[the learned potential PET-MAD, at its own relaxed structure and not DFT's] Ba2CuO2F2 in I4/mmm: mean atomic volume of the MLFF-optimized structure = 15.98 A^3/atom, MLIP formation energy (MLIP-relaxed structures) = -2.865 eV atom⁻¹, MLIP energy above competing phases (MLIP-relaxed structures) = 9 meV/atom
[the learned potential PET-OMATPES, at its own relaxed structure and not DFT's] triclinic CuVO3 in P-1, no. 2: mean atomic volume of the MLFF-optimized structure = 12.25 A^3/atom, MLIP formation energy (MLIP-relaxed structures) = -1.811 eV atom⁻¹, MLIP energy above competing phases (MLIP-relaxed structures) = 80 meV/atom
[the learned potential PET-MAD, at its own relaxed structure and not DFT's] NaCaZr2As2 in I4mm: mean atomic volume of the MLFF-optimized structure = 22.97 A^3/atom, MLIP formation energy (MLIP-relaxed structures) = -0.926 eV atom⁻¹, MLIP energy above competing phases (MLIP-relaxed structures) = 137 meV/atom
[the learned potential PET-OMat, at its own relaxed structure and not DFT's] CsNdRh4As4 in P4/mmm: mean atomic volume of the MLFF-optimized structure = 21.60 A^3/atom, MLIP formation energy (MLIP-relaxed structures) = -0.705 eV atom⁻¹, MLIP energy above competing phases (MLIP-relaxed structures) = 60 meV/atom
[the learned potential PET-MAD, at its own relaxed structure and not DFT's] orthorhombic Sc2Ti2B5C in Cmcm, no. 63: mean atomic volume of the MLFF-optimized structure = 10.40 A^3/atom, MLIP formation energy (MLIP-relaxed structures) = -0.913 eV atom⁻¹, MLIP energy above competing phases (MLIP-relaxed structures) = 72 meV/atom
[the learned potential PET-OMATPES, at its own relaxed structure and not DFT's] tetragonal KCrHF2 in P4/mbm, no. 127: mean atomic volume of the MLFF-optimized structure = 13.36 A^3/atom, MLIP formation energy (MLIP-relaxed structures) = -2.039 eV atom⁻¹, MLIP energy above competing phases (MLIP-relaxed structures) = 108 meV/atom
[the learned potential PET-MAD, at its own relaxed structure and not DFT's] Hf2W2SiH5 in P4/nmm: mean atomic volume of the MLFF-optimized structure = 9.79 A^3/atom, MLIP formation energy (MLIP-relaxed structures) = -0.322 eV atom⁻¹, MLIP energy above competing phases (MLIP-relaxed structures) = 69 meV/atom
[the learned potential PET-OMATPES, at its own relaxed structure and not DFT's] Cs2NiAlO4 in F-43m: mean atomic volume of the MLFF-optimized structure = 17.71 A^3/atom, MLIP formation energy (MLIP-relaxed structures) = -1.925 eV atom⁻¹, MLIP energy above competing phases (MLIP-relaxed structures) = 131 meV/atom
[the learned potential PET-OMat, at its own relaxed structure and not DFT's] monoclinic Tb2Ir2CuAl in C2/m, no. 12: mean atomic volume of the MLFF-optimized structure = 17.84 A^3/atom, MLIP formation energy (MLIP-relaxed structures) = -0.737 eV atom⁻¹, MLIP energy above competing phases (MLIP-relaxed structures) = 44 meV/atom
[the learned potential PET-OMATPES, at its own relaxed structure and not DFT's] tetragonal CuMn4InO8 in I-4m2, no. 119: mean atomic volume of the MLFF-optimized structure = 11.30 A^3/atom, MLIP formation energy (MLIP-relaxed structures) = -1.848 eV atom⁻¹, MLIP energy above competing phases (MLIP-relaxed structures) = 47 meV/atom
[the learned potential PET-OMat, at its own relaxed structure and not DFT's] orthorhombic Ca2Tb3AlSi2 in Cmcm, no. 63: mean atomic volume of the MLFF-optimized structure = 26.61 A^3/atom, MLIP formation energy (MLIP-relaxed structures) = -0.426 eV atom⁻¹, MLIP energy above competing phases (MLIP-relaxed structures) = 102 meV/atom
[the learned potential PET-OMATPES, at its own relaxed structure and not DFT's] LiCr2O4 in Pmc21: mean atomic volume of the MLFF-optimized structure = 9.44 A^3/atom, MLIP formation energy (MLIP-relaxed structures) = -2.390 eV atom⁻¹, MLIP energy above competing phases (MLIP-relaxed structures) = -14 meV/atom
[the learned potential PET-OMATPES, at its own relaxed structure and not DFT's] rhombohedral LaGdN6H12 in R-3, no. 148: mean atomic volume of the MLFF-optimized structure = 9.78 A^3/atom, MLIP formation energy (MLIP-relaxed structures) = -0.629 eV atom⁻¹, MLIP energy above competing phases (MLIP-relaxed structures) = -29 meV/atom
[the learned potential PET-MAD, at its own relaxed structure and not DFT's] hexagonal Th4Os3Al3 in P63mc, no. 186: mean atomic volume of the MLFF-optimized structure = 23.20 A^3/atom, MLIP formation energy (MLIP-relaxed structures) = -0.133 eV atom⁻¹, MLIP energy above competing phases (MLIP-relaxed structures) = 402 meV/atom
[the learned potential PET-OMATPES, at its own relaxed structure and not DFT's] MgNiH4 in Cmcm: mean atomic volume of the MLFF-optimized structure = 7.26 A^3/atom, MLIP formation energy (MLIP-relaxed structures) = -0.149 eV atom⁻¹, MLIP energy above competing phases (MLIP-relaxed structures) = 27 meV/atom
[the learned potential PET-MAD, at its own relaxed structure and not DFT's] orthorhombic KCd4P3 in Cmcm, no. 63: mean atomic volume of the MLFF-optimized structure = 25.71 A^3/atom, MLIP formation energy (MLIP-relaxed structures) = -0.272 eV atom⁻¹, MLIP energy above competing phases (MLIP-relaxed structures) = 39 meV/atom; vs experiment: KCd4P3 (R-3m): volume = 24.20 Å³/atom (200 K, diffraction)
[the learned potential PET-MAD, at its own relaxed structure and not DFT's] orthorhombic Rh5Pd2As2 in Cmcm, no. 63: mean atomic volume of the MLFF-optimized structure = 15.12 A^3/atom, MLIP formation energy (MLIP-relaxed structures) = -0.260 eV atom⁻¹, MLIP energy above competing phases (MLIP-relaxed structures) = 83 meV/atom
[the learned potential PET-MAD, at its own relaxed structure and not DFT's] rhombohedral LaTiB2O6 in R-3, no. 148: mean atomic volume of the MLFF-optimized structure = 11.36 A^3/atom, MLIP formation energy (MLIP-relaxed structures) = -3.058 eV atom⁻¹, MLIP energy above competing phases (MLIP-relaxed structures) = 82 meV/atom
[the learned potential PET-MAD, at its own relaxed structure and not DFT's] monoclinic K2Sr3Si8 in C2, no. 5: mean atomic volume of the MLFF-optimized structure = 29.74 A^3/atom, MLIP formation energy (MLIP-relaxed structures) = -0.254 eV atom⁻¹, MLIP energy above competing phases (MLIP-relaxed structures) = 90 meV/atom
[the learned potential PET-MAD, at its own relaxed structure and not DFT's] NaOsB2O6 in P21: mean atomic volume of the MLFF-optimized structure = 11.63 A^3/atom, MLIP formation energy (MLIP-relaxed structures) = -2.005 eV atom⁻¹, MLIP energy above competing phases (MLIP-relaxed structures) = 37 meV/atom
[the learned potential PET-OMATPES, at its own relaxed structure and not DFT's] cubic Mg6Ni9Zn14 in Fm-3m, no. 225: mean atomic volume of the MLFF-optimized structure = 13.95 A^3/atom, MLIP formation energy (MLIP-relaxed structures) = -0.217 eV atom⁻¹, MLIP energy above competing phases (MLIP-relaxed structures) = 38 meV/atom
[the learned potential PET-OMATPES, at its own relaxed structure and not DFT's] trigonal NaFe2Al3O9 in P-3, no. 147: mean atomic volume of the MLFF-optimized structure = 9.37 A^3/atom, MLIP formation energy (MLIP-relaxed structures) = -2.397 eV atom⁻¹, MLIP energy above competing phases (MLIP-relaxed structures) = 8 meV/atom
[the learned potential PET-MAD, at its own relaxed structure and not DFT's] monoclinic Ti2W3HgF2 in C2/m, no. 12: mean atomic volume of the MLFF-optimized structure = 15.85 A^3/atom, MLIP formation energy (MLIP-relaxed structures) = -1.182 eV atom⁻¹, MLIP energy above competing phases (MLIP-relaxed structures) = 100 meV/atom
[the learned potential PET-MAD, at its own relaxed structure and not DFT's] rhombohedral Li2RhBi3 in R-3c, no. 167: mean atomic volume of the MLFF-optimized structure = 21.59 A^3/atom, MLIP formation energy (MLIP-relaxed structures) = -0.250 eV atom⁻¹, MLIP energy above competing phases (MLIP-relaxed structures) = 150 meV/atom